DFT results

According to MS-B86bl, tetragonal Cu2CdCl4 [P-42m] (on the lattice of Cu2ZnCl4) has a theoretical minimum direct energy gap of 1.087 eV.
At the DD-PBE0 level, rhombohedral YAsO3 [R3m] shows a theoretical minimum direct energy gap of 6.812 eV.
According to LDA, PbHg2MgTe4 [I-4] (on the lattice of CdHg2MgTe4) has a theoretical minimum direct energy gap of 1.344 eV.
As measured, unstrained Sr2CdTeO6 (P21/c) has a band gap of 3.8 eV (powder, diffuse reflectance). According to r2SCAN+rVV10, Sr2CdTeO6 [Fm-3m] (on the lattice of Ba2CdTeO6) has a theoretical minimum direct energy gap of 1.803 eV.
According to HSE06, rhombohedral aluminum monoxycarbide (Al2CO) [R-3m] (+1% biaxial strain in the (11-20) plane) has a theoretical minimum direct energy gap of 1.610 eV, an E_strained − E_unstrained of 2.674 meV per atom and an average in-plane stress (tensile positive) of 4.274 GPa.
According to evGW0@r2SCAN, tetragonal SrMgO2 [P4/nmm] has a theoretical minimum direct energy gap of 5.773 eV.
As measured, Zn0.8Mg0.2O (alloy, Fm-3m) has a smallest direct gap of 4.73 eV (film, abstract says band gap). At the optB86b-vdW+U level, rhombohedral MgZn4O5 [R-3m] shows a theoretical minimum direct energy gap of 2.345 eV.
At the HSE06 level, RbKZnSn [P21/m] (+2.4% biaxial strain in the (001) plane) (remark: doubtful: the k-points may have missed a band edge, or a crossing of bands) shows a theoretical minimum direct energy gap of 0.986 eV.
Experimentally, H2 (solid, P63/mmc) has an optical gap of 10.9 eV (electronic excitation threshold at zero pressure). According to HISS, tetragonal hydrogen (H) [I4/mmm] has a theoretical minimum direct energy gap of 12.09 eV.
According to RS-DDH, orthorhombic ScSbO4 [Cmmm] has a theoretical minimum direct energy gap of 3.869 eV.
At the HSE06 level, cubic MgLu2O4 [Fd-3m] shows a theoretical minimum direct energy gap of 5.434 eV.
At the HSE06 level, trigonal BaBeSbH [P3m1] shows a theoretical minimum direct energy gap of 2.684 eV.
At the M06-SX level, InAlPAs [P-4m2] (on the lattice of InAlPSb) shows a theoretical minimum direct energy gap of 1.188 eV.
At the PBEsol level, trigonal RbSrTlCl6 [P312] (on the lattice of CsSrTlCl6) shows a theoretical minimum direct energy gap of 2.635 eV.
According to r2SCANh, monoclinic Pb2Sn2HgSe5 [Cm] (on the lattice of Pb2Sn2HgS5) has a theoretical minimum direct energy gap of 0.732 eV.
According to r2SCAN, In2GaPSb2 [P-4m2] (remark: doubtful: the gap is so narrow that the bands may be crossed or inverted) has a theoretical minimum direct energy gap of 0.066 eV.
At the PBEsol level, rhombohedral AgBa2TlI6 [R3] (on the lattice of KBa2TlI6) shows a theoretical minimum direct energy gap of 3.122 eV.
At the vdW-DF-cx level, hexagonal molybdenum dinitride (MoN2) [P-6m2] (at 16 GPa) shows a theoretical minimum direct energy gap of 1.459 eV.
According to r2SCAN+rVV10, trigonal Ga2Al4P3As3 [P3m1] has a theoretical minimum direct energy gap of 1.755 eV.
Experimentally, unstrained AlSb (zincblende, F-43m) has a smallest direct gap of 2.39 eV (0 K). According to r2SCAN, cubic aluminum antimonide (AlSb) [F-43m] (-3% uniaxial strain along [111]) has a theoretical minimum direct energy gap of 1.870 eV.
At the LDA level, MgMoN2 [P63/mmc] (-0.8% uniaxial strain along [11-20]) shows a theoretical minimum direct energy gap of 1.547 eV.
According to HSE06, orthorhombic titanium orthosilicate (TiSiO4) [Cmmm] (+3% shear strain between [010] and [001]) has a theoretical minimum direct energy gap of 2.652 eV.
According to r2SCAN, orthorhombic Ta3Mn3Ir3Al2Tl [Imm2] (-0.75% biaxial strain in the (001) plane) has a theoretical minimum direct energy gap of 0.591 eV.
At the TPSSh level, tetragonal Na2LiTaS4 [P-42m] (-1% uniaxial strain along [100]) shows a theoretical minimum direct energy gap of 4.162 eV.